Calculated properties

- F3 Y1 in P63/m: an estimate of Ce³⁺'s light (PBEsol ΔSCF and a learned potential's force constants, scaled to measurement) predicted energy of the 5d–4f luminescence of Ce³⁺ 5.15 eV
- F6 Lu1 Y1 in P-6: an estimate of Ce³⁺'s light (PBEsol ΔSCF and a learned potential's force constants, scaled to measurement) predicted energy of the 5d–4f luminescence of Ce³⁺ 5.02 eV